Simulation summary

When HfPtSe₂Te₂ (Cm) is calculated with HSE06+D3(BJ), the average volume per atom is 23.7 Å3/atom. When Pd₂Au₈InSn (P1̄) is calculated with DFT (PBEsol), the longitudinal acoustic velocity (polycrystalline average) is 3.419 km/s, the polycrystalline shear wave velocity is 1.275 km/s and the θ_D^el is 166.9 K. When scheelite LuNbO₄ is calculated with N12 (remark: doubtful: it includes the strain energy of another functional's geometry), the heat of formation is -3.13 eV per atom. We ran LDA (VWN) on VSb₂ (I4/mcm) (with the lattice vectors of FeSb₂) and found that its computed E_g is 0.00 eV. When Ca2Ta2O7 (Fd-3m) (-4.5% uniaxial strain along [111]) is calculated with PET-OMat-S (machine-learned potential), the average volume per atom is 12.9 Å3/atom. As measured, unstrained Ca2Ta2O7 (Fd-3m) has a volume of 12.67 Å³/atom (diffraction). We ran RPA@PBEsol on VNi (P4/mmm) (remark: doubtful: it includes the strain energy of another functional's geometry) and found that its heat of formation is -0.16 eV per atom. When RhZn₂Ga (P6₃/mmc) is calculated with DFT (PBEsol), the frequency of the lowest Γ-point optical mode (negative values denote imaginary frequencies) is 67.00 cm⁻¹. We ran rVV10 on ZrSeTe (C2/m) (uniaxial ε_[100] = +1.6%, ε_⊥ = 0) (remark: without LO-TO splitting) and found that its top zone-centre optical mode is 221 cm⁻¹. When Mg₃Zn₃HfO₈ (C2/m) is calculated with r2SCAN+D3(BJ) (remark: without LO-TO splitting), the top zone-centre optical mode is 680 cm⁻¹. We ran SevenNet-0 (machine-learned potential) on TiMoNi (I4mm) and found that its bulk modulus B_0 is 169 GPa. When Cs₃Au₃P₂ (R3̄m) (ε_[112̄0] = +2.25%, uniaxial) is calculated with DFT (r2SCAN), the frequency of the lowest Γ-point optical mode (negative values denote imaginary frequencies) is 30.49 cm⁻¹. When L12 FePt3 (Pm-3m) (+1.6% biaxial strain in the (001) plane) is calculated with hybrid DFT (HSE06) (remark: not the ground state), the magnetic moment is 1.32 μB/atom. As measured, unstrained FePt3 (disordered, Fm-3m) has a saturation moment per atom of 1 μB (disordered by plastic deformation, 24.9 at.% Fe). When Mg2Y3Ag (P4/mmm) (on the lattice of Mg2Sc3Ag) is calculated with DFT (r2SCAN), the bulk resistivity at room temperature is 39.0 μΩ-cm. When CuAlSnSe₄ (I4̄) is calculated with hybrid DFT (HSE06), the cell parameter a is 5.661 angstrom, the lattice parameter c is 11.11 angstrom, the volumetric mass density is 4.901 g/cc, the average nearest-neighbor distance ⟨d_NN⟩ is 2.435 angstrom, the shortest Al nearest-neighbour distance is 2.406 angstrom and the longest Al bond length in the first coordination shell is 2.406 angstrom. When ordered MgSe₀.₅Te₀.₅ (P4/mmm) is calculated with MS2, the direction-averaged hole mass m_h (harmonic mean) is 0.378 m_e. We ran r2SCAN+D3(BJ) on K₂AuAgS₂ (C2/m) and found that its frequency of the lowest Γ-point optical mode (negative values denote imaginary frequencies) is 27.04 cm⁻¹, its direction-averaged optical dielectric constant is 4.441 and its n_avg (long-wavelength limit, mean over directions) is 2.107.